compound & space group & system & functional & remark & volume [Å^3/atom] & experiment \\
\hline
monoclinic W$_{18}$O$_{49}$ & #10 & - & DFT (r2SCAN) & - & 13 & volume = 13.16 Å³/atom (diffraction) \\
cubic AlPtV$_{6}$ & #200 & - & DFT (r2SCAN) & - & 14 & - \\
monoclinic Zn$_{4}$Sn$_{2}$SSe$_{5}$ & #8 & - & DFT (r2SCAN) & - & 26 & - \\
orthorhombic AlAsO$_{4}$ & #63 & - & DFT (r2SCAN) & - & 10 & AlAsO4 (P3121): volume = 13.61 Å³/atom (173 K, diffraction) \\
orthorhombic Al$_{7}$Pt$_{5}$ & #38 & - & DFT (PBEsol) & - & 15 & - \\
orthorhombic Ni$_{5}$IrTaTi & #25 & (010) plane strained biaxially by -0.5% & hybrid DFT (HSE06) & - & 12 & - \\
tetragonal MnRuSr$_{2}$O$_{6}$ & #127 & - & DFT (PBEsol) & doubtful & 11 & - \\
trigonal Zr$_{6}$Ge$_{2}$N & #162 & (11$\bar{2}$0) plane strained biaxially by +2% & PET-MAD-S 1.6 (machine-learned potential) & - & 21 & - \\